DFT results

Calculations on rock-salt sodium fluoride (at p = 6 GPa) with PET-OMAD-S (machine-learned potential) yield an isotropic aggregate V$_P$ of 6.426 km/s, a transverse acoustic velocity v$_T$ in polycrystalline form of 3.620 km/s and a Debye temperature from elastic constants of 533.9 K. Experimentally, NaF (Fm-3m) at ambient pressure has a longitudinal speed of sound of 5.67 km/s (298 K) and a transverse speed of sound of 3.33 km/s (isotropic speed). Experimentally, NaF (rocksalt, Fm-3m) at ambient pressure has a Debye temperature of 488 K (calorimetric, low-temperature limit). With DFT-PBEsol, we obtain for AuIn2 in Fm-3m (at 2 GPa) a lattice parameter along the a axis of 6.476 angstrom, a density of 10.43 g/cm^3, a mean nearest-neighbour distance of 2.804 angstrom, a minimum distance from In to its nearest neighbors of 2.804 angstrom, a longest In bond length in the first coordination shell of 2.804 angstrom and a volume strain ε$_V$ of -2.622 %. Experimentally, AuIn2 (CaF2 type, Fm-3m) at ambient pressure has a = 6.51 Å. Experimentally, AuIn2 (Fm-3m) at ambient pressure has a density of 10.3 g/cm³. With DFT-PBEsol, we obtain for MoP in P-6m2 (-0.75% uniaxial strain along [1-100]) a mean transverse normal strain of 0.187 %. Calculations on ordered Hg$_{0.5}$Cd$_{0.5}$S in #160 with PET-OMAD-S (machine-learned potential) (remark: without LO-TO splitting) yield a highest-frequency Γ mode without LO–TO splitting of 290 cm-1. With DFT (LDA), we obtain for gallium nitride (-1.5% isotropic strain within the (0001) plane) a volume per atom of 10.9 Å³ per atom. In the lab, unstrained GaN (P63mc) shows a volume of 11.52 Å³/atom (diffraction). Calculations on beta-cristobalite silica in #122 (at p = 8 GPa) with GW (G0W0@PBE) yield a calculated electronic band gap of 9.65 eV. In experiments on SiO2 (amorphous, fused silica) at ambient pressure, the band gap is 9.0 eV (298 K). With DFT-PBEsol, we obtain for ordered Ga$_{0.5}$In$_{0.5}$P in #156 a calculated minimum direct band gap of 0.607 eV. When Ga0.5In0.5P (alloy, F-43m) is measured, the band gap is 1.85 eV (direct). With DFT-PBEsol, we obtain for ordered Nb$_{0.5}$Ta$_{0.5}$C in #129 a bulk modulus of 333 GPa. Calculations on Zr in Fm-3m with DFT-PBEsol yield an elastic stiffness coefficient c$_{44}$ of 46.89 GPa, an unscreened plasma energy averaged over polarisation directions of 6.889 eV, an orientation-averaged ρλ product of 5.679 10⁻¹⁶ Ω m², a Poisson's ratio ν$_H$ in the Hill approximation of 0.348, an isotropic aggregate V$_P$ of 4.517 km/s and a transverse acoustic velocity v$_T$ in polycrystalline form of 2.181 km/s. In the lab, Zr (P63/mmc) shows a Poisson's ratio of 0.33 (298 K, crystal bar). In the lab, Zr (hexagonal, P63/mmc) shows a longitudinal speed of sound of 4650 m/s, or 4.65 km/s (298 K) and a transverse speed of sound of 2250 m/s (298 K). Calculations on GaBPSb in #156 (+3% isotropic strain within the (0001) plane) with DFT-PBEsol yield a bulk modulus of 72 GPa. With PBEsol+SOC, we obtain for sodium telluride in #225 a CBM effective mass of 0.20 mₑ. With PET-OMAD-S (machine-learned potential), we obtain for LuZnSn in #216 (remark: without LO-TO splitting) a highest-frequency Γ mode without LO–TO splitting of 174 cm-1. With DFT-PBEsol, we obtain for B$_2$NP in #115 (-1.5% isotropic strain within the (001) plane) a bulk modulus of 257 GPa. With PET-MAD-S 1.6 (machine-learned potential), we obtain for ZrO2 in P42/nmc (at 5 GPa) an average κ$_L$ at 300 K of 6.591 W/(m K), a κ$_L$ perpendicular to c at 300 K of 7.181 W/(m K), a κ$_{ph}$ ∥ c at 300 K of 5.413 W/(m K) and an orientation-averaged phonon thermal conductivity at 300 K for isotopically pure material of 6.622 W/(m K). Experiment gives ZrO2 (P42/nmc) at ambient pressure a thermal conductivity of 2.3 W/(m K) (TZP ceramic). Experiment gives ZrO2 (tetragonal, P42/nmc) at ambient pressure a thermal conductivity of 2.5 W/(m K) (ceramic, 293 K, Y2O3-stabilised (Y-TZP)). With DFT (LDA), we obtain for Ba2PI in R-3m a Debye temperature from elastic constants of 186.4 K. Calculations on HfNiGe in F-43m with PET-OMat-S (machine-learned potential) yield a Hill-averaged shear modulus G$_H$ of 84.65 GPa, a Young's modulus E in the Hill approximation of 211.8 GPa, an elastic stiffness coefficient c$_{11}$ of 252.6 GPa, an elastic stiffness coefficient c$_{12}$ of 86.52 GPa, an elastic stiffness coefficient c$_{44}$ of 85.74 GPa and a Poisson's ratio ν$_H$ in the Hill approximation of 0.251. With DFT-PBEsol, we obtain for antifluorite beryllium carbide (at p = 10 GPa) a volume per atom of 6.4 Å³ per atom. In experiments on Be2C (Fm-3m) at ambient pressure, the volume is 6.77 Å³/atom (diffraction). With DFT-r2SCAN, we obtain for body-centered cubic vanadium (under uniaxial strain of +0.5% in the [001] direction) a resistivity–mean free path product in the basal plane of 3.515 10⁻¹⁶ Ω m², a ρ$_0$ × λ (∥ c) of 3.553 10⁻¹⁶ Ω m², a total energy per atom referenced to zero strain of 0.143 meV per atom and a uniaxial stress (tension positive) of 0.759 GPa. Calculations on NbMo in #221 with DFT-PBE (remark: without LO-TO splitting) yield a highest-frequency Γ mode without LO–TO splitting of 249 cm-1. With DFT-PBEsol, we obtain for TaNbGe in P3m1 a formation energy from the elements of 0.01 eV/atom. With PBE0@PBE, we obtain for 2H-silicon carbide (under uniaxial strain of +2.4% in the [0001] direction) a calculated electronic band gap of 3.67 eV. In the lab, unstrained SiC (2H, P63mc) shows a band gap of 3.35 eV (indirect). With DFT-PBEsol, we obtain for HfNb$_2$C in #194 a density of 9.910 g/cm^3, a mean nearest-neighbour distance of 2.410 angstrom, a lattice parameter along the a axis of 3.107 angstrom, a unit-cell parameter c of 15.09 angstrom and an average Hf-site bond length (12 nearest neighbors) of 3.106 angstrom. With PBE+D3, we obtain for antifluorite sodium oxide (at p = 15 GPa) a calculated electronic band gap of 3.03 eV. Calculations on LiI in Fm-3m with DFT-PBEsol yield a Poisson's ratio ν$_H$ in the Hill approximation of 0.228, an isotropic aggregate V$_P$ of 3.147 km/s, a transverse acoustic velocity v$_T$ in polycrystalline form of 1.867 km/s and a Debye temperature from elastic constants of 208.6 K. Experiment gives it a Poisson's ratio of 0.264 (single crystal, 300 K), a longitudinal speed of sound of 2.846 km/s (isotropic speed), a transverse speed of sound of 1.608 km/s (isotropic speed) and a Debye temperature of 200 K (from the low-temperature heat capacity).